[r2SCAN] LiZnAlF6 (lithium zinc aluminum fluoride) (P312): enthalpy of formation = -3.27 eV/atom
[r2SCAN+rVV10] CsPd2Pb intermetallic (P4/nmm): enthalpy of formation = -0.03 eV/atom
[effective-mass theory with HSE06 parameters and dopant level] strained GaP:Mg with N_Mg = 1×10¹³ cm⁻³ and ε = +0.5% (remark: the next with an even envelope): energy gap to the next level = 28.8 meV
[Quantum ESPRESSO (PBE, equivalent core)] Br–Si(μ-O)Si–H surface dimer: ΔBE(Si 2p, right atom) = 1.07 eV
[r2SCAN] PrPaO4 (P4/mmm): atomic volume = 13.8 Å3/atom
[r2SCAN] ZrMgAs2H (P1), spin-unpolarized: enthalpy of formation = -0.62 eV/atom
[r2SCAN] AgSrSF (P4/nmm): mass density = 5.43 g/cm3, signed distance to the hull of all other phases (positive above) = -16 meV atom⁻¹, cohesive energy Ec = 4.39 eV/atom
[r2SCAN] UIr3B4 (uranium iridium boride) (P63/m): magnetization M = 0.00 μB/atom
[r2SCAN] Pd2ZrGa intermetallic (Fm-3m), (3 3 1) surface plane: γ_surf = 1.55 J/m^2
[PBE] CsTi2Se3S (R-3m): magnetization M = 0.00 μB/atom
[r2SCAN] fluorite-type yttrium dihydride: enthalpy of formation = -0.80 eV/atom [measured: formation enthalpy = -221.8 kJ/mol, or -0.7663 eV/atom (cubic, 298 K)]
[r2SCAN] CaYSi2 (calcium yttrium silicide) (Pmma): magnetization M = 0.00 μB/atom
[DD-RSH-CAM with spin-orbit coupling] ZnBeS2 (zinc beryllium sulfide) (Pmc21): calculated electronic band gap = 5.11 eV
[our DFT code (PBEsol)] Si: silicon with 1 C, 1 O and 1 H added, in charge state −1, structure aa8f55: energy change from the start = -0.47 eV
[a learned potential, on a structure that the potential relaxed and DFT didn't] Hf2ReAl intermetallic (Fm-3m): volume after relaxation with a machine-learning interatomic potential instead of DFT = 18.00 Å3/atom, formation energy from a machine-learning potential on its own relaxed structure without DFT relaxation = -0.365 eV/atom, MLIP energy above competing phases (MLIP-relaxed structure, no DFT relaxation) = 70 meV atom⁻¹
[r2SCAN+D4] TaON (tantalum oxynitride) (R-3m): atomic volume = 11.8 Å3/atom [measured: TaON (P21/c): volume = 10.66 Å³/atom (diffraction)]
[PBE] YAl2Ge2 (P-3m1), (10-12) surface: γ_surf = 0.69 J/m^2
[band-to-band tunnelling in the simulated diode, from HSE06-matched PBE bands] InP (thickness 1 um, dopant conc. 1E+15 cm-3): log₁₀ tunnelling current density at breakdown = -14 A/cm²
[r2SCAN] PbThV2O8 (I-4): atomic volume = 13.3 Å3/atom
[r2SCAN] Gd3SnC (gadolinium tin carbide) (Pm-3m): mass density = 8.27 g/cm3, signed distance to the hull of all other phases (positive above) = -73 meV atom⁻¹, cohesive energy Ec = 5.27 eV/atom, DOS at EF = 0.30 per eV per atom
[RPBE] Pt/Ru(0001) (ε = −1%, T = 25 °C, p = 1 Pa): energy of the most favorable exchange with the second layer = 0.97 eV, activation barrier for the O + H reaction = 0.72 eV
[r2SCAN+rVV10] LaSb2 (lanthanum diantimonide) (I4/mmm), (1 0 0) surface plane: electron work function = 4.02 eV
[HSE06] TlZn2TaO6 (thallium zinc tantalum oxide) (R3): calculated electronic band gap = 3.35 eV
[r2SCAN+rVV10] Cr2Te2BrCl (Pmm2) (remark: the magnetic order is undecided): magnetization M = 1.03 μB/atom